C7H8MnN4O3 (P-1): calculated and measured properties

Volume
- calculated, r2SCAN+rVV10: 9.31 Å³/atom
- experiment: 9.91 Å³/atom (293 K, diffraction)